DFT results

compound  symmetry  system  measured  theory  remark  result
Pb$_{3}$O$_{4}$  Pbam  In$_\text{Pb}$ (site 1 of 2), 1-in-12 replacement  undoped Pb3O4 (red lead, P42/mbc): band gap = 2.25 eV  HSE06  -  computed largest gap near E$_{F}$ 1.490 eV; computed HOMO-LUMO gap 0.000 eV
yttrium copper tin sulfide YCuSnS3  Ama2  -  -  HSEsol  -  computed largest gap near E$_{F}$ 1.986 eV; computed HOMO-LUMO gap 1.986 eV
Cs$_{3}$RbAu$_{2}$Sb$_{2}$  Pm  -  -  vdW-DF3-opt2  -  computed largest gap near E$_{F}$ 0.969 eV; computed HOMO-LUMO gap 0.969 eV
LiZn2AlO4  I-42m  -  -  r²SCAN+D3(BJ)-ATM  -  computed largest gap near E$_{F}$ 3.104 eV; computed HOMO-LUMO gap 3.104 eV
CdIn$_{2}$SeTe$_{3}$  P1  -  -  BEEF-vdW  -  computed largest gap near E$_{F}$ 0.917 eV; computed HOMO-LUMO gap 0.917 eV
Cu$_{3}$VS$_{3}$Se  R3m  -  -  HSE06  -  computed largest gap near E$_{F}$ 1.912 eV; computed HOMO-LUMO gap 1.912 eV
BaTi$_{2}$HfO$_{6}$  Pmn2$_{1}$  -  -  r²SCAN50  doubtful  computed largest gap near E$_{F}$ 6.691 eV
Na$_{2}$BeGeSe$_{4}$  I-4  neutral Va$_\text{Na}$ (site 2 of 2), supercell size: 32 atoms  -  HSE06  -  computed largest gap near E$_{F}$ 2.804 eV; computed HOMO-LUMO gap 0.000 eV
ReOCl$_{4}$  I4  -  -  evGW0@r²SCAN  -  computed largest gap near E$_{F}$ 2.441 eV; computed HOMO-LUMO gap 2.441 eV
trigonal KLiSO$_{4}$  -  Na$_\text{Li}$, 1-in-6 replacement  -  DD-r²SCANH  -  computed largest gap near E$_{F}$ 10.04 eV; computed HOMO-LUMO gap 10.04 eV
CaO  P63/mmc  P substituting for O, 1 in 16  undoped CaO (Fm-3m): band gap = 7.03 eV  HSE06  -  computed largest gap near E$_{F}$ 1.656 eV; computed HOMO-LUMO gap 1.393 eV; cell spin magnetic moment 1 μ_B; largest on-site spin moment 0.563 μ_B
LaPbO$_{2}$Cl  P2$_{1}$/m  -  -  HSE06  -  computed largest gap near E$_{F}$ 4.250 eV; computed HOMO-LUMO gap 4.250 eV
mcbirneyite (Cu$_{3}$V$_{2}$O$_{8}$)  -  -  band gap = 2.18 eV (powder, diffuse reflectance)  GW (G0W0@r²SCAN)  -  computed largest gap near E$_{F}$ 2.523 eV; computed HOMO-LUMO gap 2.523 eV
Rb$_{2}$LiAlF$_{6}$  P-3m1  Si$_\text{Al}$, 1-in-6 replacement  -  HSE06  -  computed largest gap near E$_{F}$ 8.816 eV; computed HOMO-LUMO gap 0.000 eV
CsK$_{2}$Cu$_{3}$Sb$_{2}$  R-3m  neutral Va$_\text{Cu}$, supercell size: 32 atoms  -  r²SCAN+D3(BJ)  -  computed largest gap near E$_{F}$ 0.664 eV; computed HOMO-LUMO gap 0.000 eV
Ag3CuI4  I-42m  neutral Ag vacancy (site 2 of 2), 32-atom cell  -  LDA  -  computed largest gap near E$_{F}$ 1.401 eV; computed HOMO-LUMO gap 0.000 eV
MgGa$_{2}$Te$_{4}$  I-4  -  -  PBEsol  -  computed largest gap near E$_{F}$ 1.316 eV; computed HOMO-LUMO gap 1.316 eV
Ca$_{3}$SiO  Imma  S$_\text{O}$, doped with 12.5% sulfur  undoped Ca3SiO (Imma): band gap = 0.87 eV (powder, diffuse reflectance)  r²SCAN  -  computed largest gap near E$_{F}$ 0.520 eV; computed HOMO-LUMO gap 0.520 eV
YInAl6N8  Pm  Hg substituting for Al (site 2 of 6), 1 in 12  -  CAM-B3LYP  doubtful: the run may have ended in a false, metastable or unconverged electronic or spin state  computed largest gap near E$_{F}$ 1.730 eV; computed HOMO-LUMO gap 0.000 eV
BaO$_{6}$Cl$_{2}$  Fdd2  -  -  LDA  -  computed largest gap near E$_{F}$ 5.456 eV; computed HOMO-LUMO gap 5.456 eV
RbIO$_{3}$  Pmn2$_{1}$  -  RbIO3 (R3m): optical gap = 4.0 eV (at an unstated temperature)  r²SCAN  -  computed largest gap near E$_{F}$ 3.110 eV; computed HOMO-LUMO gap 3.110 eV
Y3Sc2InN6  P-3m1  neutral Y vacancy (site 1 of 2), 48-atom cell  -  LDA  doubtful: the moment doesn't fit the electron count, so bands are partly filled on this k-mesh  computed largest gap near E$_{F}$ 0.612 eV; computed HOMO-LUMO gap 0.000 eV
wurtzite MgTe  -  -  band gap = 3.49 eV (β, wurtzite, direct)  HSE06  -  computed largest gap near E$_{F}$ 3.319 eV; computed HOMO-LUMO gap 3.319 eV
CdHg$_{4}$As$_{2}$I$_{4}$  P2$_{1}$  neutral As$_\text{Hg}$ (site 3 of 4), supercell size: 44 atoms  -  r²SCAN  -  computed largest gap near E$_{F}$ 1.039 eV; computed HOMO-LUMO gap 0.000 eV
Li2SrSnSe4  I-42m  neutral Sr-on-Li antisite, 32-atom cell  -  PBEsol  -  computed largest gap near E$_{F}$ 1.474 eV; computed HOMO-LUMO gap 0.000 eV
TeSO4  Cc  N substituting for O (site 2 of 4), 1 in 16  -  r²SCAN+rVV10  doubtful  computed largest gap near E$_{F}$ 1.764 eV
La$_{3}$SbO$_{3}$  P-1  -  -  PBEsol  -  computed largest gap near E$_{F}$ 0.684 eV; computed HOMO-LUMO gap 0.684 eV
HgZn$_{6}$Te$_{7}$  P1  As$_\text{Te}$ (site 1 of 7), 1-in-14 replacement  -  HSE06  -  computed largest gap near E$_{F}$ 1.550 eV; computed HOMO-LUMO gap 0.000 eV
ScCrS$_{3}$  R-3  neutral Va$_\text{Sc}$, supercell size: 30 atoms  -  HSE06  -  computed largest gap near E$_{F}$ 1.167 eV; computed HOMO-LUMO gap 0.297 eV; cell spin magnetic moment 15 μ_B; largest on-site spin moment 2.963 μ_B
CsRbMg2Bi2  P4mm  neutral Rb-on-Cs antisite, 48-atom cell  -  HSE06  -  computed largest gap near E$_{F}$ 0.912 eV; computed HOMO-LUMO gap 0.912 eV
TaNbV2O10  P1  neutral O vacancy (site 1 of 10), 28-atom cell  -  r²SCAN+D3(BJ)  doubtful  computed largest gap near E$_{F}$ 1.409 eV
NaAg3TiSe4  P-43m  Sb substituting for Se, 1 in 16  -  HSE06  -  computed largest gap near E$_{F}$ 1.817 eV; computed HOMO-LUMO gap 0.000 eV